Calculated properties

Task: estimate the PBE result for a neutral vacancy on the Fe sublattice (VFe) in rhombohedral BiFeO3 (supercell of 30 atoms).
Answer: total spin magnetic moment of the cell 0.000 μ_B and largest on-site spin moment 3.551 μ_B

Q: What does PBEsol give for Zn4SnSiO8 (space group I-4)?
A: The a-axis lattice constant is 7.163 Å and the c-axis lattice parameter is 6.751 Å.

Q: What does WC give for HfNbC2 (space group Pmmn)?
A: The average DOS within approximately ±0.2 eV of the Fermi level is 0.319 states/eV per atom.

Task: estimate the PBEsol result for Ge at the P position (GeP) (site 1 of 2) in ordered Ga0.5Al0.5P (space group Pmc21) (1 out of 16).
Answer: a-axis lattice constant 3.835 Å, cell length b 6.689 Å, c-axis lattice parameter 6.381 Å, average bond length at the dopant site (4 nearest neighbors) 2.419 Å and relative change in mean atomic volume 0.818 %

Task: estimate the PBE result for a neutral vacancy on the N sublattice (VN) (site 8 of 8) in GeSi2N4 (space group Pm) (supercell of 28 atoms) (remark: doubtful).
Answer: theoretical maximum gap around the Fermi energy 1.715 eV

Q: What does MACE-MPA-0 (machine-learned potential) give for the (110) surface of AlN (space group F-43m) (14.0 Å film)?
A: The γ_surf is 2.18 J/m².

Task: estimate the SCAN result for Ge substituting for Al (site 1 of 2) in ScAl3 (space group P4/mmm) (under -1.5% of biaxial strain in the (001) plane, 16.7% Ge).
Answer: average DOS within approximately ±0.4 eV of the Fermi level 0.403 states/eV per atom

Task: estimate the r2SCAN result for the (10-10) surface of Ta2NbN3 (space group P-62c) (9.0 Å thin film) (remark: doubtful: it includes the strain energy of another functional's geometry).
Answer: γ_surf 3.40 J/m²

Task: estimate the rev-vdW-DF2 result for an ultrathin sheet of SnBiInTe4 (space group R3m) (layer count 1).
Answer: cleavage energy Ecl 0.33 J/m²

Task: estimate the PET-MAD-S 1.6 (machine-learned potential) result for Nb2W3 (space group Fmmm).
Answer: K0 183 GPa

Task: estimate the r2SCAN result for HfTaNbC3 (space group I4mm) (remark: doubtful: it includes the strain energy of another functional's geometry).
Answer: E_f -0.88 eV/atom

Task: estimate the LDA result for the (11-20) surface of Li2GeWO6 (space group R-3) (10.1 Å thin film).
Answer: VBM depth below vacuum 6.88 eV

Q: What does PBE give for Ge at the Ga position (GeGa) in ordered In0.75Ga0.25As (space group P-43m) (1 out of 4)?
A: The theoretical highest occupied to lowest unoccupied eigenvalue gap is 0.000 eV.

Q: What does r2SCAN give for neutral Rh on the Sc site (RhSc) in B2 ScRh (32-atom cell, Rh-rich growth conditions)?
A: The formation enthalpy is 0.17 eV.

Q: What does HSE06 give for a neutral Se-on-S antisite (site 1 of 3) in Sn4S5Se3 (space group R3m) (24-atom cell)?
A: The theoretical maximum gap around the Fermi energy is 1.370 eV and the theoretical highest occupied to lowest unoccupied eigenvalue gap is 1.370 eV.
When undoped SnS1.25Se0.75 (alloy, P-3m1) is measured, the optical gap is 1.71 eV (300 K, piezoreflectance).

Q: What does PBEsol give for Sn substituting for Al (site 2 of 3) in GaAl3O6 (space group R3) (16.7% Sn)?
A: The a-axis lattice constant is 4.955 Å, the c-axis lattice parameter is 13.26 Å, the average bond length at the dopant site (6 nearest neighbors) is 2.209 Å and the relative change in mean atomic volume is 6.278 %.